We ran DFT-HSE06 on ordered Pb<sub>2</sub>Cu<sub>2</sub>Te<sub>0.5</sub>S<sub>0.5</sub>Se<sub>2</sub> [P-1] and found that its calculated band gap is 0.40 eV. We ran DFT (LDA) on CaCdOS [P6<sub>3</sub>mc] and found that its calculated band gap is 1.73 eV. When Ga<sub>2</sub>AlB<sub>3</sub>N<sub>6</sub> [P-62m] is calculated with DFT (LDA), the calculated smallest direct gap is 2.060 eV. When C<sub>6</sub>Al<sub>2</sub>Cl<sub>10</sub>N<sub>2</sub>Te<sub>4</sub> [P-1] is calculated with r2SCAN+rVV10, the calculated smallest direct gap is 0.718 eV. We ran DFT-PBEsol on LaYCu2Si2 [P-3m1] and found that its energy of formation is -0.68 eV per atom. When CrMn<sub>2</sub>Co [Fm-3m] is calculated with DFT-r2SCAN (remark: doubtful), the Poisson's ratio (Hill average) is 0.408. When TiTaCo<sub>4</sub>Ni<sub>2</sub> [Pmm2] is calculated with DFT-PBEsol (remark: without LO-TO splitting), the top optical phonon is 278 cm⁻¹. We ran DFT-PBEsol on Co<sub>8</sub>Pt [I4/mmm] and found that its net moment is 1.50 μB per atom. We ran DFT-r2SCAN on VAu3 [Pm-3m] and found that its density is 15.58 g/cm³, its mean distance to the nearest neighbour is 2.892 Å, its lattice constant a is 4.090 Å and its mean distance from the Au site to its 12 nearest neighbours is 2.892 Å. We ran DFT-r2SCAN on ZrPt5Co2 [I4/mmm] (spins alternating (110) planes) and found that its calculated band gap is 0.00 eV. When RuB [P-6m2] (at 3 GPa) is calculated with HSE12s, the calculated band gap is 0.00 eV. We ran DFT-r2SCAN on wurtzite InSb [P6<sub>3</sub>mc] and found that its lattice constant a is 4.624 Å, its lattice constant c is 7.610 Å, its density is 5.574 g/cm³, its mean distance to the nearest neighbour is 2.837 Å, its shortest distance from In to its first shell of neighbours is 2.837 Å and its longest distance from In to its first shell of neighbours is 2.847 Å. In the lab, InSb (P63mc) shows a = 4.571, c = 7.522 Å (nanostructure, X-ray diffraction). In the lab, InSb (cubic, F-43m) shows a density of 5.775 g/cm³ (300 K). When MnCo<sub>3</sub> [R-3m] is calculated with PBEsol+DMFT, the largest lasting moment of a d shell in the paramagnet is 2.874 μB and the largest instantaneous moment of a d shell is 3.265 μB. We ran vdW-DF-cx on Zr3PtS8 [P-3m1] (remark: doubtful: it includes the strain energy of another functional's geometry) and found that its energy of formation is -1.56 eV per atom. When CoAg3Cu4 [P2/m] is calculated with DFT-r2SCAN, the net moment is 0.24 μB per atom. We ran DFT-r2SCAN on Ti<sub>3</sub>Cu<sub>4</sub> [I4/mmm] ([001] axis strained by -2.4%, remaining dimensions unchanged) and found that its mean distance to the nearest neighbour is 2.562 Å, its shortest distance from Cu to its first shell of neighbours is 2.529 Å and its longest distance from Cu to its first shell of neighbours is 3.115 Å.